[GW (G0W0@PBEsol)] ordered InGa0.5Al0.5O3 in R3, No. 146, +2% uniaxial strain along [0001]: computed smallest direct gap = 3.774 eV
[SCAN] W2Mo in P-3m1, No. 164, -1.5% biaxial strain in the (0001) plane: density of states within about 0.2 eV of the Fermi level = 0.445 states/eV per atom, mean Fermi velocity = 8.609 10⁵ m/s
[r²SCAN] Sn4S7Se in Cm, +2% uniaxial strain along [001]: hole mass (harmonic mean over directions) = 0.742 m_e
[rSCAN] aluminum arsenate in P3_221, No. 154 (remark: doubtful): hole mass (harmonic mean over directions) = 4.005 m_e
[EAM (force field)] Ta2W2Mo in I4mm, No. 107, +3% biaxial strain in the (001) plane: energy relative to the unstrained cell = 33.39 meV/atom, mean in-plane stress, positive in tension = 10.42 GPa
[PET-OMAD-S (machine-learned potential)] filled skutterudite LaFe4P12, -2.4% uniaxial strain along [111]: energy relative to the unstrained cell = 6.980 meV/atom, uniaxial stress, positive in tension = -6.933 GPa
[MACE-MPA-0 (machine-learned potential)] SiZrCrN3 in P3m1, No. 156: formation energy = -0.70 eV/atom
[LDA] FeTaS2Se2 in P-6m2, No. 187: magnetic moment = 0.24 μB/atom
[PBEsol] rock salt lanthanum monotelluride: volume = 32.6 Å³/atom [measured: volume = 33.32 Å³/atom (diffraction)]
[PBE+D3(BJ)] 2H-WSe2 in P63/mmc: volume = 19.9 Å³/atom [measured: volume = 20.26 Å³/atom (diffraction)]
[LAK] ordered Sn0.2Si0.8C in R3m, No. 160: volume = 11.6 Å³/atom
[PET-MAD-S 1.6 (machine-learned potential)] MgCdTe2 in P3m1, -1.5% uniaxial strain along [11-20]: energy relative to the unstrained cell = 0.886 meV/atom, uniaxial stress, positive in tension = -0.528 GPa